First-principles data

Q: What does HSE06 give for TaV2O6 (P1)?
A: The calculated least direct gap is 2.60 eV, the density is 6.13 g/cm³ and the energy above competing phases is 79 meV/atom.

Q: What does HSE06 give for Ag2BiO3 (Pnn2)?
A: The calculated least direct gap is 1.58 eV.
Measurements on it find a band gap of 1.25 eV (orthorhombic Pnn2, ceramic, spectroscopic ellipsometry).

Q: What does HSE06 give for CsLuCdTe3 (Cmcm)?
A: The calculated least direct gap is 2.27 eV.

Q: What does HSE06 give for Na2SiO3 (Cmc21)?
A: The calculated least direct gap is 6.06 eV.

Q: What does HSE06 give for olivine Cd2GeO4?
A: The calculated least direct gap is 2.83 eV, the density is 6.21 g/cm³ and the energy above competing phases is -41 meV/atom.
Measurements on it find a density of 6.4 g/cm³ (olivine, direct density measurement).

Task: estimate the HSE06 result for CaCd3O4 (I4/mmm).
Answer: calculated least direct gap 2.68 eV

Task: estimate the HSE06 result for NaSmGeO4 (Pnma) (remark: 4f levels left out).
Answer: calculated least direct gap 5.53 eV and calculated band gap with spin-orbit coupling 5.38 eV

Task: estimate the HSE06 result for Ba2ZnSi2O7 (C2/c).
Answer: calculated least direct gap 6.12 eV and calculated band gap with spin-orbit coupling 5.99 eV

Task: estimate the HSE06 result for SnTe (Pnma).
Answer: calculated least direct gap 0.95 eV and calculated band gap with spin-orbit coupling 0.37 eV
When SnTe (NaCl type, Fm-3m) is measured, the band gap is 0.18 eV (300 K). When SnTe (rock-salt, Fm-3m) is measured, the band gap is 0.3 eV (0 K, direct).

Q: What does HSE06 give for SrZrTeO6 (P312)?
A: The calculated least direct gap is 4.62 eV and the calculated band gap with spin-orbit coupling is 4.55 eV.

Q: What does HSE06 give for AgIn3P2Te2 (P-4m2)?
A: The calculated least direct gap is 0.68 eV and the calculated band gap with spin-orbit coupling is 0.53 eV.

Q: What does HSE06 give for spinel Zn2SnO4 (Fd-3m)?
A: The calculated least direct gap is 2.32 eV.